Computed values

Q: What does PBEsol give for PrNaO2 (I41/amd)?
A: The volume is 15 Å³/atom.

Q: What does OFR2 give for Cu3Au-type Ni3Sn?
A: The volume is 12 Å³/atom.
Experiment gives it a volume of 13.03 Å³/atom (diffraction).

Q: What does PBEsol give for BaPt3 (R-3m)?
A: The volume is 24 Å³/atom.

Task: estimate the PET-OMat-S (machine-learned potential) result for Mg6STe3Se2 (C2/m).
Answer: volume 23 Å³/atom

Task: estimate the r2SCAN result for InSc2YC (P4/mmm).
Answer: volume 20 Å³/atom

Task: estimate the r²SCAN+D3(BJ) result for BiSb5SeTe8 (Cm).
Answer: volume 33 Å³/atom

Q: What does PBEsol give for CaKBr3 (R-3)?
A: The volume is 35 Å³/atom.

Q: What does PET-OMat-S (machine-learned potential) give for VAgK2Se4 (Fddd)?
A: The volume is 30 Å³/atom.
When it is measured, the volume is 28.67 Å³/atom (diffraction).

Task: estimate the PBEsol result for SrCdH4F8 (F222).
Answer: volume 11 Å³/atom

Q: What does PBEsol give for NbTaPbBaO6 (I4/mmm)?
A: The volume is 13 Å³/atom.

Q: What does PBEsol give for ThCs2I6 (P-3m1)?
A: The volume is 46 Å³/atom.

Task: estimate the EAM (force field) result for Cu3Ag5 (I4mm).
Answer: volume 15 Å³/atom

Q: What does r2SCAN give for Ba3Mg3CdAu4 (Cm)?
A: The volume is 27 Å³/atom.

Q: What does rev-vdW-DF2 give for Bi2OS2 (P4/nmm)?
A: The volume is 22 Å³/atom.

Q: What does r2SCAN give for WGe2 (Cmcm)?
A: The volume is 15 Å³/atom.

Task: estimate the MACE-MPA-0 (machine-learned potential) result for Y2SiSe (I41/amd).
Answer: volume 25 Å³/atom

Q: What does PET-MAD-S 1.6 (machine-learned potential) give for AlAg2F5 (Immm)?
A: The volume is 13 Å³/atom.

Task: estimate the r2SCAN result for Nb2Pt (I4/mcm).
Answer: volume 18 Å³/atom

Q: What does PBEsol give for CaLa2Zn (Immm)?
A: The volume is 30 Å³/atom.

Task: estimate the HSE06 result for Bi2S2Se (Immm).
Answer: volume 30 Å³/atom

Task: estimate the PET-OMat-S (machine-learned potential) result for RuV7 (I4/mmm).
Answer: volume 13 Å³/atom

Task: estimate the PBEsol result for YBa2O3F (P4/nmm).
Answer: volume 18 Å³/atom

Q: What does GFN1-xTB (tight binding) give for Al4PAs2Sb (I-4)?
A: The volume is 22 Å³/atom.

Task: estimate the r²SCAN+SOC result for AuPt (Cmmm).
Answer: volume 16 Å³/atom

Task: estimate the r²SCAN+SOC result for Cu2PtPd (P4/mmm).
Answer: volume 13 Å³/atom

Task: estimate the r2SCAN result for SnPt3Sc4 (Pmm2).
Answer: volume 20 Å³/atom

Q: What does r²SCAN+SOC give for SnPtSc (P63mc)?
A: The volume is 20 Å³/atom.
Experimentally, SnPtSc (P-62c) has a volume of 19.13 Å³/atom (diffraction).

Q: What does PET-MAD-S 1.6 (machine-learned potential) give for La3CSb (P63/mmc)?
A: The volume is 28 Å³/atom.

Q: What does PBEsol give for Sn2FeMn3F12 (C2)?
A: The volume is 15 Å³/atom.

Task: estimate the r²SCAN+D3(BJ) result for S (C2/c).
Answer: volume 25 Å³/atom
Experiment gives S (C2/c) a volume of 25.31 Å³/atom (163 K, diffraction).

Q: What does r2SCAN give for Rh2Ge (Pnma)?
A: The volume is 14 Å³/atom.
When it is measured, the volume is 13.73 Å³/atom (diffraction).

Task: estimate the r2SCAN result for AgKRbAs (P21/m).
Answer: volume 31 Å³/atom